Q: What does r2SCAN give for a palladium dopant on a silver site in AgAl5 (No. 12) (1 out of 6)?
A: The ΔE_sub is -1.75 eV.

Q: What does r²SCAN+D3(BJ) give for Bi substituting for Te (site 1 of 2) in W4S3Se3Te2 (P3m1) (1 in 6) (remark: doubtful: the moment doesn't fit the electron count, so bands are partly filled on this k-mesh)?
A: The total magnetization of the cell is 0.598 μ_B and the largest atomic spin magnetic moment is 0.091 μ_B.

Task: estimate the PBEsol result for a neutral nitrogen vacancy defect (site 2 of 3) in Sc4InN5 (No. 166) (periodic cell with 30 atoms).
Answer: calculated width of the largest electronic gap close to EF 0.584 eV and calculated electronic gap between occupied and empty levels 0.000 eV

Task: estimate the PBE0@PBE result for a nanosheet of In3GaSe3S (No. 6) (layer number N = 1).
Answer: calculated minimum direct band gap 3.221 eV

Task: estimate the HSE06 result for a germanium dopant on an antimony site in In3As2Sb (No. 119) (1 out of 5).
Answer: total magnetization of the cell 1 μ_B and largest atomic spin magnetic moment 0.076 μ_B

Q: What does LDA give for the (11-20) Hg surface (No. 194) (slab thickness = 6.5 Å)?
A: The surface energy γ is 1.15 J/m^2.

Task: estimate the vdW-DF-cx result for a nanosheet of MnNi2Cl6 (No. 12) (layer number N = 1).
Answer: ionization energy 6.21 eV

Q: What does SevenNet-0 (machine-learned potential) give for Ni2InSb (No. 31)?
A: The lowest Γ-point phonon frequency excluding acoustic modes (imaginary reported as negative) is 49.81 cm-1.

Q: What does r2SCAN give for a neutral nickel-on-silicon antisite defect (site 1 of 5) in Co4NiSi10 (No. 12) (45-site supercell, all Δμ = 0 relative to the elemental phases) (remark: doubtful: it includes the strain energy of another functional's geometry)?
A: The energy of formation is 1.24 eV.

Q: What does LDA give for a phosphorus dopant on a germanium site (site 4 of 6) in Ge6Si (No. 12) (1 out of 36) (remark: doubtful: it includes the strain energy of another functional's geometry)?
A: The ΔE_sub is 0.40 eV.

Q: What does HSE06@PBE give for the (11-20) Ca2SbCl surface (No. 156) (slab thickness = 4.6 Å)?
A: The ionization energy is 4.48 eV.

Q: What does revPBE give for the (0001) 4H-Ge surface (hydrogen-terminated film, 6.7 Å thick)?
A: The calculated energy band gap is 0.66 eV.

Q: What does MACE-MPA-0 (machine-learned potential) give for a (001)-oriented surface of open-framework Si (Si24) (No. 63) (hydrogen-terminated film, 6.3 Å thick)?
A: The E_surf with the bulk solid and H2 molecules as reference states is 0.102 J/m^2.

Q: What does LDA give for a bismuth dopant on a germanium site in alpha-quartz GeO2 (No. 154) (16.7% Bi substitution)?
A: The total magnetization of the cell is 0.995 μ_B and the largest atomic spin magnetic moment is 0.185 μ_B.

Q: What does PBE+D3(BJ) give for the (100) GeSiO4 surface (No. 31) (slab thickness = 4.1 Å) (remark: doubtful: it includes the strain energy of another functional's geometry)?
A: The surface energy γ is 2.48 J/m^2.

Task: estimate the PBEsol result for the (100) surface of LaCu2Ge2 (I4/mmm) (8.5 Å film) (remark: doubtful: it includes the strain energy of another functional's geometry).
Answer: surface energy γ 1.50 J/m^2

Q: What does revPBE give for a neutral phosphorus vacancy defect (site 2 of 3) in Ga3AlP3As (No. 160) (32-site supercell, all Δμ = 0 relative to the elemental phases) (remark: doubtful: it includes the strain energy of another functional's geometry)?
A: The energy of formation is 2.89 eV.

Task: estimate the HSE06 result for the (100) surface of Hg2MgSTe2 (Imm2) (8.9 Å film).
Answer: calculated energy band gap 1.38 eV

Q: What does HSE06@PBE give for tetragonal BaO2 (No. 139)?
A: The calculated energy band gap is 3.89 eV.

Task: estimate the r2SCAN result for the (001) surface of MgTe (Fm-3m) (14.9 Å film).
Answer: avg. NN distance rNN 2.910 Å, distance between the top and bottom atomic planes of the slab 12.14 Å and minimum nearest-neighbour distance 2.819 Å

Q: What does r2SCAN give for Cs3KCl2I2 (No. 139)?
A: The volume per atom is 49.5 Å³/atom.

Q: What does LDA give for Ti2Pt2GeSi (No. 160)?
A: The electron effective mass m* is 0.53 m₀.

Q: What does PBEsol give for P substituting for Se in Mg2Zn2S3Se (P3m1) (1 in 4) (remark: doubtful: the moment doesn't fit the electron count, so bands are partly filled on this k-mesh)?
A: The total magnetization of the cell is 0.556 μ_B and the largest atomic spin magnetic moment is 0.119 μ_B.

Task: estimate the SevenNet-0 (machine-learned potential) result for a neutral oxygen vacancy defect (next to 2 Ti) in tetragonal PbTiO3 (No. 99) (30-site supercell, all Δμ = 0 relative to the elemental phases) (remark: doubtful: it relaxed to a cell whose proportions differ from the given one's by over 8%).
Answer: energy of formation 4.93 eV

Q: What does PET-MAD-S 1.6 (machine-learned potential) give for NaLiH4N2 (No. 43)?
A: The E_f is -0.46 eV/atom.

In the lab, TiO2 (P42/mnm) shows a volume of 10.38 Å³/atom (diffraction).
Q: What does r2SCAN give for TiO2 (No. 137)?
A: The volume per atom is 9.8 Å³/atom.

Q: What does rigid-ion Morse (force field) give for Zr3SnO8 (I-42m) (remark: doubtful: the reference from which the result counts may be unsound)?
A: The mixing enthalpy with respect to P42/nmc SnO2 and P42/nmc ZrO2 is 20.48 meV per atom.

Task: estimate the LDA result for the (110) Mn2PtNi surface (No. 47) (slab thickness = 8.3 Å) (remark: doubtful).
Answer: electronic density of states near the Fermi level (within about 0.2 eV) 1.298 states/eV per atom

Task: estimate the PBE+D3 result for Ga substituting for Si (site 1 of 3) in 6H-SiC (P63mc) (16.7% Ga) (remark: doubtful).
Answer: total magnetization of the cell 0.141 μ_B and largest atomic spin magnetic moment 0.066 μ_B

Q: What does LDA give for Tl3Cl2I (P-6m2) (remark: doubtful: it includes the strain energy of another functional's geometry)?
A: The E_f is -0.94 eV/atom.

As measured, bulk InTe (tetragonal TlSe-type, I4/mcm) has a band gap of 0.4 eV (77 K, scanning tunnelling spectroscopy).
Task: estimate the PW91 result for the (010) InTe surface (No. 12) (slab thickness = 8.8 Å).
Answer: calculated energy band gap 0.51 eV

Task: estimate the rev-vdW-DF2 result for a neutral O vacancy in H2MnO2 (C2/m) (30-atom cell, from the pure elements).
Answer: energy of formation 3.52 eV